Computed values

We ran r²SCAN+rVV10 on GeLi2Te4Zr [P2/m, #10] and found that its mean atomic volume is 26 Å^3/atom.

When Ag4Au4La3 [Immm, #71] is calculated with DFT-r2SCAN, the mean atomic volume is 24 Å^3/atom.

We ran DFT-r2SCAN on Bi2CaIrO8 [Cmmm, #65] and found that its mean atomic volume is 14 Å^3/atom.

When Sb3SnTi12 [Pmmm, #47] is calculated with DFT-r2SCAN, the mean atomic volume is 18 Å^3/atom.

We ran r²SCAN+U on LuCr4Cm3O12 [Pm, #6] and found that its mean atomic volume is 11 Å^3/atom.

When Co7Ga16Hf6 [Fm-3m, #225] is calculated with DFT-r2SCAN, the mean atomic volume is 15 Å^3/atom.

When Cu2Au3Ge [P4/mmm] is calculated with DFT-r2SCAN, the mean atomic volume is 16 Å^3/atom.

Measurements on C4H18Cl4CoN8O4 (P21/c) find a volume of 10.38 Å³/atom (293 K, diffraction). We ran r²SCAN+rVV10 on C4H18Cl4CoN8O4 [P21/c, #14] and found that its mean atomic volume is 10 Å^3/atom.